DFT results

- AgInTe2 [I-42d]: BEEF-vdW cell parameter a 6.651 Å, c-axis lattice parameter 13.089 Å; vs expt.: a = 6.42, c = 12.59 Å (chalcopyrite, 298 K)
- Ba2O8V2Zn [P21/c]: PBE+U cell parameter a 8.070 Å, b-axis length 16.367 Å, c-axis lattice parameter 6.210 Å, unit cell parameter beta 90.31 deg
- AlNiY [P-62m]: HSEsol cell parameter a 6.920 Å, c-axis lattice parameter 3.829 Å; vs expt.: a = 7.045, c = 3.845 Å (hexagonal ZrNiAl type, 300 K, powder XRD)
- spinel CuRh2S4 [Fd-3m]: BEEF-vdW cell parameter a 9.931 Å; vs expt.: a = 9.79 Å (spinel)
- orthorhombic Ba2O4Si: r2SCAN+D4 cell parameter a 7.505 Å, b-axis length 5.782 Å, c-axis lattice parameter 10.221 Å; vs expt.: a = 7.507, b = 5.811, c = 10.22 Å (powder XRD, on the paper's own axes)
- 1T-HfTe2: DFT (r2SCAN) cell parameter a 4.003 Å, c-axis lattice parameter 6.999 Å; vs expt.: a = 3.951, c = 6.658 Å
- Pt: SCAN cell parameter a 3.913 Å; vs expt.: a = 3.92 Å (fcc)
- EuGe2-type Ge2Sr: revTPSS cell parameter a 4.128 Å, c-axis lattice parameter 5.090 Å; vs expt.: a = 4.104, c = 5.165 Å (diffraction)
- Co2Si [Pnma]: DFT-PBE cell parameter a 4.882 Å, b-axis length 3.711 Å, c-axis lattice parameter 7.041 Å; vs expt.: a = 4.906, b = 3.729, c = 7.09 Å (powder, Guinier X-ray diffraction, on the paper's own axes)
- NdB6 [Pm-3m]: BEEF-vdW cell parameter a 4.134 Å; vs expt.: a = 4.126 Å (CaB6 type, single crystal, X-ray diffraction)
- InNaSe2 [R-3m]: r2SCAN+D3 cell parameter a 3.973 Å, c-axis lattice parameter 20.643 Å; vs expt.: a = 3.972, c = 20.89 Å (CsCl2I type)
- Hg2O4S [P2/c]: DFT (r2SCAN) cell parameter a 6.310 Å, b-axis length 4.460 Å, c-axis lattice parameter 8.417 Å, unit cell parameter beta 92.28 deg; vs expt.: a = 6.28, b = 4.427, c = 8.367 Å (X-ray diffraction, on the paper's own axes)
- bertrandite Be4H2O9Si2: revPBE cell parameter a 8.870 Å, b-axis length 15.650 Å, c-axis lattice parameter 4.657 Å; vs expt.: a = 8.713, b = 15.268, c = 4.568 Å (diffraction, on the paper's own axes)
- Ag2KS4Sb [I-42m]: DFT (r2SCAN) cell parameter a 6.854 Å, c-axis lattice parameter 8.649 Å; vs expt.: a = 6.886, c = 8.438 Å (crystal structure determination)
- σ-AlTa2 [P42/mnm]: MS2 cell parameter a 9.839 Å, c-axis lattice parameter 5.159 Å; vs expt.: a = 9.828, c = 5.232 Å (Nb2Al type)
- CsCl-type MgY: DFT-PBE cell parameter a 3.803 Å; vs expt.: a = 3.79 Å (CsCl type, 298 K)
- Ni: r2SCAN+D3 cell parameter a 3.460 Å; vs expt.: a = 3.524 Å (powder, standard reference value, from (222) reflection, X-ray diffraction)
- Cs2Ge3Se8Zn [P212121]: DFT (LDA) cell parameter a 7.428 Å, b-axis length 11.995 Å, c-axis lattice parameter 17.331 Å; vs expt.: a = 7.576, b = 12.619, c = 17.654 Å (293 K, diffraction, on the paper's own axes)
- ilmenite BiNaO3 [R-3]: SCAN cell parameter a 5.580 Å, c-axis lattice parameter 15.776 Å; vs expt.: a = 5.567, c = 15.989 Å (neutron powder diffraction)
- half-Heusler BiGdPd: BEEF-vdW cell parameter a 6.848 Å; vs expt.: a = 6.691 Å (300 K, powder X-ray diffraction)
- 2H-Se2W: DFT-PBEsol cell parameter a 3.272 Å, c-axis lattice parameter 13.223 Å; vs expt.: a = 3.282, c = 12.96 Å (2H hexagonal, quoted from earlier work)
- CaGeO3 perovskite [Pnma]: DFT-PBE cell parameter a 5.373 Å, b-axis length 7.545 Å, c-axis lattice parameter 5.324 Å; vs expt.: a = 5.27, b = 7.447, c = 5.261 Å (single crystal, 295 K, single-crystal X-ray diffraction, on the paper's own axes)
- NaP2S6Sm [P21/c]: LAK cell parameter a 11.775 Å, b-axis length 7.368 Å, c-axis lattice parameter 11.229 Å, unit cell parameter beta 111.13 deg
- Ni3O6Te [R3]: DFT (LDA) cell parameter a 5.009 Å, c-axis lattice parameter 13.572 Å; vs expt.: a = 5.103, c = 13.755 Å (diffraction)